DFT results

Task: estimate the rigid-ion Morse (force field) result for ordered Mg0.75Zn0.25O (space group P-43m) ((001) in-plane biaxial strain of -1.5%, no out-of-plane cell relaxation).
Answer: strain energy E_s 4.643 meV atom⁻¹ and average in-plane normal stress (+ tensile, − compressive) -4.273 GPa

Task: estimate the GGA-PBEsol result for tetragonal O3PbTi (space group P4mm).
Answer: volume per atom 12.6 A^3/atom
Experiment gives it a volume of 12.66 Å³/atom (90 K, diffraction).

Q: What does r²SCAN give for galena (PbS) (R3m before relaxation)?
A: The bulk modulus K is 61 GPa.
Experimentally, PbS (Fm-3m) has a bulk modulus of 62 GPa (cubic, polycrystal, 293 K).

Task: estimate the RPBE result for Fe (space group Im-3m).
Answer: volume per atom 11.8 A^3/atom
Experimentally, it has a volume of 11.78 Å³/atom (298 K, diffraction).